DFT results

Compound	Symmetry	Case	experiment	Method	Remark	Result
Pt3TeSe3S2	Cm, monoclinic	biaxially strained by -3% in the (010) plane	-	DFT (LDA)	-	density of states within about 0.2 eV of the Fermi level 0.226 states/eV per atom
W2Ta3Ni	P4/mmm, tetragonal	-	-	EAM (force field)	-	volume 16.1 Å³/atom
IrAl8	I4/mmm, tetragonal	-	-	GAM	-	volume 14.9 Å³/atom
Li4NI	P4/nmm, tetragonal	-	-	HSE06+D3(BJ)	-	formation energy -0.54 eV/atom
Ru4ZnGa5	P4/mmm, tetragonal	-	-	PET-MAD-S 1.6 (machine-learned potential)	-	shear modulus (Hill average) 74.58 GPa; Young's modulus (Hill average) 194.0 GPa; elastic constant C11 264.6 GPa; elastic constant C12 116.2 GPa; elastic constant C13 109.0 GPa; elastic constant C33 260.0 GPa
C3H9ClSi	P21/m	-	volume 11.72 Å³/atom (157 K, diffraction)	r²SCAN+D3(BJ)	doubtful: two programs disagree under rVV10	volume 10.8 Å³/atom
Al2W2O7	C2/m, monoclinic	pressurized to 5 GPa	-	DFT (PBEsol)	-	volume 10.5 Å³/atom
Rh3CuAl2	P3m1, trigonal	-	-	DFT (r2SCAN)	-	elastic constant C33 372.4 GPa; elastic constant C44 64.68 GPa; Poisson's ratio (Hill average) 0.302; longitudinal speed of sound in a polycrystal 5.916 km/s; transverse speed of sound in a polycrystal 3.152 km/s; elastic Debye temperature 439.8 K
Ti3TaAl2N2	P-3m1, trigonal	uniaxial strain ∥ [11-20]: -0.5%	-	DFT (r2SCAN)	-	density of states within about 0.4 eV of the Fermi level 0.366 states/eV per atom; energy relative to the unstrained cell 0.346 meV/atom; uniaxial stress, positive in tension -1.548 GPa
A15 Mo3Ge	-	-	-	PBEsol+DMFT	-	largest lasting moment of a d shell in the paramagnet 0.064 μB; largest instantaneous moment of a d shell 1.743 μB; mass enhancement of the quasiparticles 1.098
RbMgCuTe2	I-4m2	+3% uniaxial strain along [110]	-	DFT (r2SCAN)	-	computed band gap 2.08 eV
NbCl4 (niobium tetrachloride)	C2/m, monoclinic	-	-	hybrid DFT (HSE06)	-	computed band gap 2.04 eV
HfGa2F8	C2/m, monoclinic	-	-	PET-MAD-S 1.6 (machine-learned potential)	-	lowest optical phonon at the zone centre (negative if imaginary) 49.67 cm⁻¹
Ga7N2P3As2	R3m	-	-	PET-OMAD-S (machine-learned potential)	-	shear modulus (Hill average) 42.93 GPa; Young's modulus (Hill average) 110.5 GPa; elastic constant C11 142.6 GPa; elastic constant C12 60.26 GPa; elastic constant C13 47.04 GPa; elastic constant C33 186.4 GPa
In5GaAs3Sb3	P3m1, trigonal	-	-	MACE-MPA-0 (machine-learned potential)	-	elastic constant C44 16.06 GPa; Poisson's ratio (Hill average) 0.316; Vickers hardness (empirical estimate) 2.838 GPa; longitudinal speed of sound in a polycrystal 3.617 km/s; transverse speed of sound in a polycrystal 1.875 km/s; elastic Debye temperature 196.9 K
YGa3	Pm-3m	-2% biaxial strain in the (001) plane	-	DFT (PBEsol)	-	lowest optical phonon at the zone centre (negative if imaginary) 86.92 cm⁻¹
HfCuSn	Pnma, orthorhombic	-	-	DFT (r2SCAN)	-	computed band gap 0.00 eV
Sm3InO	Pm-3m, cubic	-	-	BEEF-vdW	-	formation energy -1.39 eV/atom
SnMg7S6Se2	P3m1, trigonal	-	-	DFT (PBEsol)	-	hole mass (harmonic mean over directions) 3.394 m_e
Ti2IrRhCo2Al2	P-4m2, tetragonal	-	-	DFT (r2SCAN)	-	formation energy -0.89 eV/atom
MoO2 (molybdenum dioxide)	R3m, rhombohedral	-	-	rev-vdW-DF2	-	shear modulus (Hill average) 56.10 GPa; Young's modulus (Hill average) 142.4 GPa; elastic constant C11 480.0 GPa; elastic constant C12 172.1 GPa; elastic constant C13 12.03 GPa
C4H9PO4S	Pc, monoclinic	uniaxial strain ∥ [001]: +3%	-	r²SCAN+rVV10	-	hole mass (harmonic mean over directions) 1.853 m_e
HfTa2Pt2S10	C2/m, monoclinic	biaxially strained by +3% in the (001) plane	-	DFT (LDA)	-	density of states within about 0.4 eV of the Fermi level 0.326 states/eV per atom
C5H4Cl2OS2	C2/c, monoclinic	with the lattice vectors of C5H4Br2OS2	-	DD-r²SCANH+SOC	-	computed band gap 5.74 eV